{"compound": "t-tellurium", "system": "(0001) surface plane, d_slab = 9.9 Å", "method": "LAK", "remark": "doubtful: it includes the strain energy of another functional's geometry", "surface energy σ [J/m^2]": 0.41}
{"compound": "SrAl2Si2", "space_group": "P-3m1, no. 164", "method": "DFT-PBE", "a [Å]": 4.204, "unit-cell edge length c [Å]": 7.429, "theoretical density [g/cm3]": 2.887, "mean nearest-neighbour (NN) spacing [Å]": 2.663, "separation of the closest pair of atoms [Å]": 2.535, "lab value": "a = 4.183, c = 7.41 Å (single crystal, 90 K, single-crystal diffraction)"}
{"compound": "InScN2", "space_group": "Pna21", "system": "(010) surface, 10.6 Å film", "method": "PET-MAD-S 1.6+D3(BJ) (machine-learned potential)", "surface energy σ [J/m^2]": 1.82}
{"compound": "Si3GeO8", "space_group": "C2, no. 5", "method": "DFT-r2SCAN", "directionally averaged hole effective mass (harmonic mean) [m_0]": 2.402, "E_mix (ref. SiO2 and GeO2, both P41212) [meV atom⁻¹]": 5.693}
{"compound": "KC", "space_group": "Immm, no. 71", "system": "(100) surface plane, d_slab = 11.7 Å", "method": "PET-OMat-S (machine-learned potential)", "surface energy σ [J/m^2]": 0.29}
{"compound": "TaNbW2S8", "space_group": "Pmm2, no. 25", "method": "PBE+D3(BJ)", "a [Å]": 3.231, "cell parameter along the b axis [Å]": 11.96, "unit-cell edge length c [Å]": 5.608}
{"compound": "Ag2S (silver sulfide)", "space_group": "Cmcm, no. 63", "method": "DFT-r2SCAN", "computed widest DOS gap near the Fermi level EF [eV]": 1.461, "computed energy gap between occupied and unoccupied states [eV]": 1.461, "lab value": "Ag2S (P21/c): band gap = 1.1 eV"}
{"compound": "calcite calcium carbonate", "method": "DFT-PBEsol", "εs": 8.6, "lab value": "static permittivity = 8 (calcite, 300 K)"}
{"compound": "Nb5CN4", "space_group": "I4/m", "system": "(001) surface, 8.8 Å film", "method": "DFT-PBE", "N(E) within ~0.2 eV of EF [states/eV per atom]": 0.497}
{"compound": "YN (yttrium nitride)", "system": "thin film exposing the (001) face, thickness: approx. 7 Å", "method": "HSE03", "computed E_gap [eV]": 1.07}
{"compound": "PbB2SnO6", "space_group": "R-3, no. 148", "method": "DFT-PBEsol", "a [Å]": 4.979, "unit-cell edge length c [Å]": 16.90}
{"compound": "WGe", "space_group": "P213, no. 198", "system": "(001) surface plane, d_slab = 7.5 Å", "method": "DFT-PBE", "N(E) within ~0.2 eV of EF [states/eV per atom]": 0.534}
{"compound": "InGaPSb", "space_group": "P2221, no. 17", "method": "DFT-PBE", "a [Å]": 6.092, "cell parameter along the b axis [Å]": 6.107, "unit-cell edge length c [Å]": 6.045}
{"compound": "TaNSe", "space_group": "P21/c, no. 14", "system": "(001) surface plane, d_slab = 8.4 Å", "method": "DFT-PBEsol", "E_vac − EF [eV]": 5.63}
{"compound": "Sn2TeS2Se", "space_group": "Cm, no. 8", "method": "PBE+D3(BJ)", "N(E) within ~0.4 eV of EF [states/eV per atom]": 0.176}
{"compound": "t-zirconia", "system": "(100) surface plane, d_slab = 9.0 Å", "method": "WC", "remark": "doubtful: it includes the strain energy of another functional's geometry", "surface energy σ [J/m^2]": 1.50, "lab value": "ZrO2 (tetragonal, P42/nmc): mean surface energy = 0.9 J/m² (nanostructure, surface enthalpy, nanocrystalline samples, area from XRD crystallite size, oxide melt solution calorimetry)"}